compound & symmetry & expt. & method & remark & formation energy from the elements [eV atom⁻¹] \\
\hline
HfTiO$_4$ & No. 115 & HfTiO4 (orthorhombic alpha-PbO2 type, disordered, Pbcn): formation enthalpy -2034 kJ/mol (powder, 298 K, oxide-melt solution calorimetry with tabulated oxide enthalpies) & PBEsol & - & -3.22 \\
Li$_6$S$_2$ClI & No. 123 & - & MACE-MPA-0 (machine-learned potential) & - & -1.32 \\
HfNi$_2$Si$_2$ & No. 139 & - & PBE & - & -0.76 \\
ZnSiO3 & R32 & ZnSiO3 (phase not stated): formation enthalpy -294.6 kcal/mol (298 K) & PBEsol & - & -2.18 \\
BeMnAsCl & No. 8 & - & rev-vdW-DF2 & - & -0.40 \\
Hf4TiTa5Si6 & P3 & - & PBEsol & - & -0.68 \\
In5NAs4 & I-4m2 & - & TPSS & doubtful: it includes the strain energy of another functional's geometry & -0.04 \\
TaVN2 & P-6 & - & WC & doubtful: it includes the strain energy of another functional's geometry & -1.16 \\
PbGe5 & I-4m2 & - & LDA & - & 0.11 \\
Ge2ZrTiO6 & Pmm2 & - & LDA & doubtful: it includes the strain energy of another functional's geometry & -2.51 \\
Cu$_2$SnF$_6$ & No. 162 & - & SevenNet-0 (machine-learned potential) & - & -1.77 \\
LaCu$_3$S$_3$ & No. 148 & - & MACE-MPA-0 (machine-learned potential) & - & -0.89 \\
SnSiO$_4$ & No. 216 & - & PW91 & doubtful: it includes the strain energy of another functional's geometry & -1.97 \\
Si$_2$CSn & No. 25 & - & PET-OMat-S (machine-learned potential) & - & 0.45 \\
TmVRh & No. 62 & - & PBE & - & -0.41 \\
PbMgFeH$_6$ & No. 216 & - & PBEsol & - & -0.04 \\
SrBF$_4$I & No. 216 & - & PBE & - & -2.74 \\
Ag$_9$InSnSb & No. 99 & - & r²SCAN & doubtful: it includes the strain energy of another functional's geometry & 0.02 \\
Ga5Al2P2As5 & R3m & - & MACE-MPA-0 (machine-learned potential) & - & -0.41 \\
SnMoSSe$_3$ & No. 156 & - & PBE+D3(BJ) & - & -0.33 \\
Y3NiB4 & Immm & - & PBE & - & -0.20 \\
Al2GeGa5 & P3m1 & - & optB88-vdW & doubtful: it includes the strain energy of another functional's geometry & 0.13 \\
PbCd$_2$V$_2$O$_8$ & No. 166 & - & PBE+U & - & -1.92 \\
Pt$_2$TaSi & No. 26 & - & PBE & - & -0.59 \\
InGa$_2$N$_2$As & No. 8 & - & PET-MAD-S 1.6 (machine-learned potential) & - & -0.26 \\
GaAl$_2$B$_3$Sb$_6$ & No. 156 & - & PET-MAD-S 1.6 (machine-learned potential) & - & 0.22 \\
CaSnNCl & No. 160 & - & PBEsol & - & -1.08 \\
Hg$_3$STe$_2$ & No. 119 & - & LDA & doubtful: it includes the strain energy of another functional's geometry & -0.13 \\
Li2EuNdSi3 & Cmcm & - & PBE+U & - & -0.51 \\
LaYSc$_2$O$_6$ & No. 123 & - & r²SCAN & - & -3.54 \\
ZrSi3C2Ge2 & P3m1 & - & r2SCAN+rVV10 & doubtful: it includes the strain energy of another functional's geometry & 0.08 \\
Zr$_3$W$_3$Al$_2$C$_4$ & No. 156 & - & SCAN & - & -0.45 \\